At the r2SCAN+rVV10 level, orthorhombic Th$_5$AsSe$_4$ (#71) shows a volume of 26.1 Å³ per atom.

At the r2SCAN+rVV10 level, tetragonal MgSnP$_2$ (#122) shows a volume of 24.8 Å³ per atom.

At the r2SCAN meta-GGA level, orthorhombic CuCd$_6$ (#63) shows a volume of 20.0 Å³ per atom.

According to r2SCAN meta-GGA, tetragonal CaMg$_9$Au$_2$ (#141) has a volume of 22.2 Å³ per atom.

According to r2SCAN meta-GGA, monoclinic Ca$_7$CrTa$_{32}$O$_{88}$ (#5) has a volume of 12.9 Å³ per atom.

At the r2SCAN meta-GGA level, tetragonal OsGa$_3$ (#136) shows a volume of 17.8 Å³ per atom.

According to r2SCAN+rVV10, rhombohedral Li$_6$AuSn (#166) has a volume of 16.4 Å³ per atom.

According to r2SCAN+rVV10, tetragonal SrPb$_3$S$_4$ (#123) has a volume of 26.5 Å³ per atom.

At the r2SCAN meta-GGA level, CaAg2S2 (P-3m1) shows a volume of 20.7 Å³ per atom.

At the r2SCANh level, tetragonal Ag$_7$CuCd$_{16}$Al$_8$S$_{32}$ (#121) shows a volume of 23.0 Å³ per atom.

According to r2SCAN meta-GGA, hexagonal ordered LaTe$_{0.25}$S$_{0.75}$ (#194) has a volume of 27.6 Å³ per atom.

At the HSE06 hybrid DFT level, rhombohedral KAgSrNb$_6$Cl$_{18}$ (#146) shows a volume of 24.6 Å³ per atom.

According to r2SCAN meta-GGA, Nb8Rh23Pt (P4/mmm) has a volume of 14.5 Å³ per atom.

At the r2SCAN+rVV10 level, Nd5AgTe4 (Immm) shows a volume of 31.3 Å³ per atom.

Experiment gives Bi4O7 (P-1) a volume of 15.47 Å³/atom (diffraction). According to HSE06 hybrid DFT, triclinic Bi$_4$O$_7$ (#2) has a volume of 15.7 Å³ per atom.

According to r2SCAN+rVV10, Cu16Mg8PtGe7Te32 (I-42m) has a volume of 27.9 Å³ per atom.